According to HISS, CaWO4 (#88) has a cell volume per atom of 12.9 Å³ per atom. Experiment gives it a volume of 13.03 Å³/atom (diffraction).
At the PET-OMat-S+D3(BJ) (machine-learned potential) level, GaSc4N5 (#44) shows a cell volume per atom of 13.7 Å³ per atom.
At the PET-OMAD-S+D3(BJ) (machine-learned potential) level, Rh4As4Se3S (R3) shows a formation energy of -0.65 eV per atom.
According to HSE06+D3, PS (#15) (pressure: 3 GPa) has a lattice parameter along the a axis of 9.302 Å, a lattice parameter b of 8.550 Å, a c lattice constant of 8.352 Å, a D_calc of 2.597 g/cm^3, an average distance from each atom to its closest neighbor of 2.088 Å and a d_min(P–first shell) of 2.084 Å. As measured, PS (α, C2/c) at ambient pressure has a density of 2.22 g/cm³ (290 K, monoclinic). As measured, PS (C2/c) has a = 9.771, b = 9.047, c = 8.746 Å (X-ray diffraction, on the paper's own axes).
At the PET-MAD-S 1.6 (machine-learned potential) level, Cu3AsS4 (P-43m) (+3% biaxial strain in the (111) plane, other dimensions held) shows a lowest optical phonon frequency at Γ (imaginary shown as negative) of 84.22 cm⁻¹.
At the HSE06+BSE level, Cs3SeO4F (P-43m) shows a binding energy E_b of the lowest-energy direct exciton of 2.389 eV and a refractive index at 589 nm including excitonic effects of 1.651.
According to DFT-PBEsol, Ge5Si3 (#6) has a lowest optical phonon frequency at Γ (imaginary shown as negative) of 55.43 cm⁻¹.
According to DFT-r2SCAN, TiCo2Al (#225) (using the TiAg2Al cell parameters) (remark: doubtful; without LO-TO splitting) has an ω_max(Γ) of 201 cm⁻¹.